First-principles data

Q: What does PET-OMat-S (machine-learned potential) give for CrB-type YbSi?
A: The atomic volume is 20.6 Å³/atom.

Q: What does DFT-PBE give for zinc telluride (ZnTe) (P63mc)?
A: The atomic volume is 29.6 Å³/atom.
Experiment gives ZnTe (F-43m) a volume of 28.08 Å³/atom (diffraction).

Q: What does DFT-PBEsol give for the Mn-Ir-Cu compound Mn2Ir3Cu3 (P-4m2) (at 15 GPa)?
A: The atomic volume is 12.0 Å³/atom.

Task: estimate the DFT (r2SCAN) result for Tl2TeCl6 (Fm-3m) (at 1 GPa).
Answer: atomic volume 27.7 Å³/atom
Experimentally, Tl2TeCl6 (Fm-3m) at ambient pressure has a volume of 28.68 Å³/atom (diffraction).